With r²SCAN+U, we obtain for Li$_2$VO$_2$ (space group P$\bar{3}$m1, #164) a cell volume per atom of 8.7 Å3/atom.
With r²SCAN, we obtain for FeCoIr$_2$ (space group P4mm, #99) a theoretical density of 16.02 g/cm^3, a cohesive energy per atom of 5.92 eV per atom and a density of states at the Fermi level of 0.679 per eV per atom.
With r²SCAN, we obtain for Zn$_4$HfN$_4$ (space group Cmcm, #63) a formation energy of -0.47 eV per atom.
Calculations on CoFeSc$_2$GaO$_7$ (space group P6$_3$mc, #186) with r²SCAN+U yield a formation energy of -2.64 eV per atom.
Calculations on Cr2IrSe5 (space group P-1) with r²SCAN+rVV10 yield a net spin moment of 0.68 μB per atom.
Calculations on ScTaMn4 (space group R3m) with r²SCAN yield a bulk modulus of 65 GPa.
With r²SCAN, we obtain for Hf4Ta5W10 (space group R3m) a modulus of rigidity of 89 GPa and a Young's modulus E of 236 GPa.
With r²SCAN, we obtain for the (110) surface of K$_2$SnTe$_3$ (space group C2/m, #12) a surface energy per unit area of 0.09 J m-2.
Calculations on P$_2$S$_5$ (space group Fdd2, #43) with TASK yield a calculated smallest vertical gap minus fundamental gap at the TASK level of 0.04 eV.
Experimentally, KFeO2 (Pbca) has a volume of 15.55 Å³/atom (diffraction). Calculations on KFeO2 (space group I-42d) with HSE06 yield a cell volume per atom of 15.9 Å3/atom.
With r²SCAN, we obtain for the (102) surface of CrTe (space group P4$_2$/mmc, #131) (remark: may be polar) a surface energy per unit area of 0.42 J m-2.
Calculations on KIn$_3$Al$_4$Se$_8$ (space group P1, #1) with r²SCAN+rVV10 yield a modulus of rigidity of 15 GPa and a Young's modulus E of 37 GPa.
With r²SCAN+rVV10, we obtain for Cu$_4$WSe$_5$ (space group P$\bar{4}$2$_1$m, #113) (remark: the magnetic order is undecided) a maximum atomic magnetic moment μ$_{max}$ of 0.19 μ_B, a saturation magnetization of 0.01 T, an abs((N_↑ − N_↓)/(N_↑ + N_↓)) at E$_F$ of 33 % and an energy advantage of parallel spin alignment over the best alternative arrangement of 0.0 meV per magnetic atom.
With r²SCAN, we obtain for Cu$_2$BeO$_4$ (space group Fd$\bar{3}$m, #227) a maximum atomic magnetic moment μ$_{max}$ of 1.03 μ_B, a saturation magnetization of 0.77 T and an energy advantage of parallel spin alignment over the best alternative arrangement of 3 meV per magnetic atom.
With r²SCAN+U, we obtain for LiMg$_8$Mn$_2$ScV$_3$O$_{15}$ (space group Cm, #8) a formation energy of -2.74 eV per atom.
Calculations on RuOs$_2$O$_6$ (space group Pbcn, #60) with r²SCAN+DMFT at 600 K yield a magnetic-ion character at the poorer band edge in DMFT, set to 0 if gapless or if a wide band determines the gap of 0.00 % and a quasiparticle renormalization factor Z (DMFT) of 0.91.
With r²SCAN+rVV10, we obtain for SnWO$_5$ (space group P$\bar{1}$, #2) a cell volume per atom of 12.1 Å3/atom.
Calculations on the (010) surface of Hf$_3$TiN (space group C2/m, #12) with r²SCAN yield a surface energy per unit area of 1.83 J m-2.
With r²SCAN, we obtain for Lu$_2$BeO$_4$ (space group I$\bar{4}$2d, #122) a bulk modulus of 169 GPa.
With r²SCAN+U, we obtain for BaLa2MnO6 (space group C2/m) (remark: the magnetic order is undecided) a maximum atomic magnetic moment μ$_{max}$ of 2.68 μ_B, a saturation magnetization of 0.22 T and an energy advantage of parallel spin alignment over the best alternative arrangement of 0.0 meV per magnetic atom.
With r²SCAN, we obtain for Zr2SbP (space group P63/mmc) a modulus of rigidity of 73 GPa and a Young's modulus E of 182 GPa.
With r²SCAN, we obtain for AlZr$_3$N$_5$ (space group P2$_1$/m, #11) a calculated smallest direct gap of 1.29 eV.
Calculations on RuWO$_6$ (space group P2/m, #10) with r²SCAN+rVV10 yield a formation energy of -1.49 eV per atom.
Calculations on Eu$_2$Y$_2$Se$_5$ (space group C2/c, #15) with r²SCAN yield a maximum atomic magnetic moment μ$_{max}$ of 6.83 μ_B, a saturation magnetization of 0.62 T, an abs((N_↑ − N_↓)/(N_↑ + N_↓)) at E$_F$ of 96 % and an energy advantage of parallel spin alignment over the best alternative arrangement of 5 meV per magnetic atom.
Calculations on the (112) surface of Mg$_2$(BO$_3$)(OH) (space group Pna2$_1$, #33) with r²SCAN+rVV10 yield a surface energy per unit area of 1.14 J m-2.
With r²SCAN+rVV10, we obtain for TlAgHgTe$_2$ (space group Pmc2$_1$, #26) a net spin moment of 0.00 μB per atom.
With r²SCAN, we obtain for the (010) surface of Cu$_3$Ti$_2$TaO$_8$ (space group P2/m, #10) a surface energy per unit area of 0.72 J m-2.
With r²SCAN+U, we obtain for Ba$_3$Mo$_2$O$_8$ (space group C2, #5) a theoretical density of 5.53 g/cm^3 and an E$_{hull}$ (compound itself excluded from the hull) of 73 meV/atom.
With r²SCAN, we obtain for Cu$_2$PtGe (space group Pmmn, #59) (without spin polarization) a formation energy of -0.16 eV per atom.
Calculations on Y2CuO4 (space group I4/mmm) with r²SCAN yield a cell volume per atom of 12.3 Å3/atom.
Calculations on MgSc3GeN5 (space group Pm) with r²SCAN yield a net spin moment of 0.01 μB per atom.
With r²SCAN, we obtain for LuNbGe (space group P4/nmm, #129) a theoretical density of 9.34 g/cm^3, a cohesive energy per atom of 5.60 eV per atom and a density of states at the Fermi level of 0.374 per eV per atom.